Calculated properties

In experiments on In2S3 (β, I41/amd), the smallest direct gap is 2.0 eV (300 K, optical). At the TASK level, indium sulfide [R-3m, #166] shows a calculated minimum direct band gap of 1.936 eV.

Measurements on CdP2 (P43212) at ambient pressure find a band gap of 2.02 eV (single crystal, 293 K). At the Hartree-Fock level, alpha-cadmium diphosphide (2 GPa) shows a calculated minimum direct band gap of 8.085 eV.

According to DFT-LDA, Ba2 La1 O6 Sb1 [Fm-3m, #225] (in the Ba$_2$DySbO$_6$ lattice) has a calculated minimum direct band gap of 4.489 eV.

At the PBE0 level, Ga4Al4P5As3 [Pmm2] (at 8 GPa) shows a calculated minimum direct band gap of 2.705 eV and a median photon energy of the optical transitions of 6.173 eV.